Calculated properties

Crystal; Symmetry; System; observed; Theory; Remark; Result
cubic BeZn3S4; P-43m, #215; -; -; r2SCAN; -; "density ρ 3.80 g/cc; energy relative to competing phases 20 meV/atom; cohesive energy per atom 3.53 eV atom⁻¹"
tetragonal Cu7Sr2O9; P4_2/mmc, #131; element: Sr; -; HSE06, harmonic; -; "lowest zone-center optical phonon frequency (HSE06, imaginary shown as negative) 75 cm-1; highest zone-centre mode wavenumber from HSE06 neglecting LO/TO splitting 615 cm-1; minimum phonon frequency over cell-doubling q-points from HSE06 (negative values denote imaginary frequencies) 32 cm-1; HSE06 most negative phonon frequency (0 if no imaginary modes) 0 cm-1; phonon ω_max (HSE06) 626 cm-1; first moment of the normalized HSE06 phonon DOS 313 cm-1"
orthorhombic Be2PN3; Cmc2_1, #36; -; -; r2SCAN; -; bulk modulus B 231 GPa
triclinic Zn4Si8O23B2; P1, #1; -; -; r2SCAN; -; calculated band gap 4.45 eV
trigonal InScSb2B3N3Te6(0001); P3, #143; -; -; r2SCAN+rVV10; -; E_surf 0.16 J/m2
chalcopyrite zinc germanium phosphide; I-42d, #122; -; volume = 20.05 Å³/atom (diffraction); r2SCAN; -; volume 19.9 Å^3/atom
tetragonal AlGaAuAgTe4; I-4, #82; temperature: 300; -; Boltzmann equation in PET-MAD, on a structure that the potential relaxed and DFT didn't; -; mean ratio of phonon linewidth to phonon frequency at 300 K from the Boltzmann equation with MLIP force constants 15.70 %
orthorhombic sulfur tetrafluoride (SF4); Fdd2, #43; -; -; rev-vdW-DF2; -; total magnetic moment per atom 0.00 Bohr magnetons per atom
hexagonal Mg3Se2S(10-10); P6_3/mmc, #194; -; -; r2SCAN+rVV10; -; E_surf 0.73 J/m2
orthorhombic Cu5K3Se5; C222_1, #20; -; -; r2SCAN+rVV10; -; bulk modulus B 33 GPa
monoclinic AuCuAs2Te2; P2_1/c, #14; -; -; Boltzmann equation in r2SCAN+rVV10; -; "coherence fraction κC/(κP + κC) at 300 K from r2SCAN BTE calculations 6.40 %; max-to-min anisotropy ratio of the phonon thermal conductivity at 300 K from r²SCAN BTE calculations 2.25; minimum principal component of κph(300 K) from the BTE at the r²SCAN level 0.96 W/(m·K); mean relative phonon linewidth at 300 K (BTE, r2SCAN) 1.68 %; isotropic average of the lattice thermal conductivity tensor at 300 K (Boltzmann transport, r2SCAN meta-GGA) 1.63 W/(m·K)"
RhGa8; I4/mcm; -; -; r2SCAN; -; bulk modulus B 84 GPa
hexagonal Ag2Ba; P6/mmm, #191; -; -; r2SCAN; -; calculated band gap 0.00 eV
tetragonal InZn2AgSe4; I-42m, #121; -; -; r2SCAN; -; high-frequency dielectric constant ε∞ (r2SCAN) 7.29
monoclinic Rb3SbF6; P2_1/c, #14; -; -; r2SCAN+rVV10; -; enthalpy of formation -2.79 eV atom⁻¹
tetragonal Au3GdO6; I4_1/a, #88; -; -; HSE06; the magnetic order is undecided; total magnetic moment per atom 0.70 Bohr magnetons per atom
rhombohedral MoTiZnO6; R3, #146; gap: own, wavelength: 532, thickness: 500; -; r2SCAN with independent particles and r2SCANh's gap, at long wavelengths; -; "static refractive index in the independent-particle approximation 2.27; static birefringence Δn (IPA) 0.278"
Cu2AsO4; P-1; -; -; r2SCAN+U; -; volume 12.6 Å^3/atom
trigonal Sn3Ga9Li2NaP12; P3m1, #156; -; -; r2SCAN+rVV10; -; calculated band gap 0.61 eV
tetragonal NiSi5P4; I-4, #82; -; -; r2SCAN; -; volume 17.8 Å^3/atom
Be2SiO4; P-42m; -; -; r2SCAN; -; total magnetic moment per atom 0.00 Bohr magnetons per atom
Ga15P5Se11; Cm; -; -; r2SCAN+rVV10; -; enthalpy of formation -0.60 eV atom⁻¹
rhombohedral Ge3Te4(10-17); R-3m, #166; -; -; r2SCAN+rVV10; -; E_surf 0.31 J/m2
monoclinic Ga2Zn2O5; Cm, #8; -; -; DD-r2SCANH with spin-orbit coupling; -; calculated band gap 4.84 eV